| compound | space group | functional | V/N [Å³/atom] | measured |
|---|---|---|---|---|
| Ba3As | R-3m | r2SCAN+rVV10 | 56 | - |
| Ca3Ni4Ge4 | Immm | DFT-r2SCAN | 18 | - |
| Mg14InBi | P-6m2 | DFT-r2SCAN | 23 | - |
| Sm2Cu3As3 | Pnma | DFT-r2SCAN | 19 | - |
| V3SbO9 | Cc | DFT-r2SCAN | 17 | - |
| BaIrZnGa2 | P4/mmm | DFT-r2SCAN | 23 | - |
| CaZrTaIr2 | I-4m2 | DFT-r2SCAN | 21 | - |
| Mn15Co4Ga | P4/mmm | DFT-r2SCAN | 13 | - |
| CsCl-type LuHg | - | DFT-r2SCAN | 24 | volume = 23.46 Å³/atom (diffraction) |
| Cs4Hg2ZnBi2 | C2/m | r2SCAN+rVV10 | 44 | - |
| La3Ag3Ga8 | Immm | DFT-r2SCAN | 20 | - |
| Sr7CaCo4Fe4O24 | R3m | r2SCAN+U | 11 | - |
| C16H18ClNO2S | P-1 | r2SCAN+rVV10 | 10 | - |
| La2NiSnO6 | R-3 | r2SCAN+U | 13 | - |
| NaTlPbCl6 | P-31c | r2SCAN+rVV10 | 28 | - |
| Y2CrZnC | P4/mmm | DFT-r2SCAN | 19 | - |
| Zr4AlSnN2 | P-6m2 | DFT-r2SCAN | 17 | - |
| C10H8I3InO2 | P-1 | r2SCAN+rVV10 | 16 | volume = 15.97 Å³/atom (123 K, diffraction) |
| C6H8AgN3O2 | P21 | r2SCAN+rVV10 | 9 | volume = 9.62 Å³/atom (296 K, diffraction) |
| Ce2ScI6 | C2/m | r2SCAN+rVV10 | 39 | - |
| Rb3NpPu2Se6 | C2/m | r2SCAN+rVV10 | 32 | - |
| NbW4Mo5 | P4/mmm | DFT-r2SCAN | 16 | - |
| BaMgBiF | P4/nmm | r2SCAN+rVV10 | 26 | - |
| SrLaSn6 | P4/mmm | DFT-r2SCAN | 28 | - |
| Fe2AlSi | P4/mmm | DFT-r2SCAN | 11 | - |
| OsICl6 | C2/m | r2SCAN+rVV10 | 28 | - |
| BaCd2(PO4)2 | R-3 | DFT-r2SCAN | 13 | - |
| Ti2V(PO4)3 | R-3c | r2SCAN+U | 12 | - |
| C10H15ClCuN2O2S | P-1 | r2SCAN+rVV10 | 9 | - |
| C26H30N8NiS4 | P-1 | r2SCAN+rVV10 | 10 | - |
| Pt2ZrAl | Pnma | DFT-r2SCAN | 17 | - |
| SrAgBi | P63/mmc | r2SCAN+rVV10 | 30 | volume = 29.10 Å³/atom (diffraction) |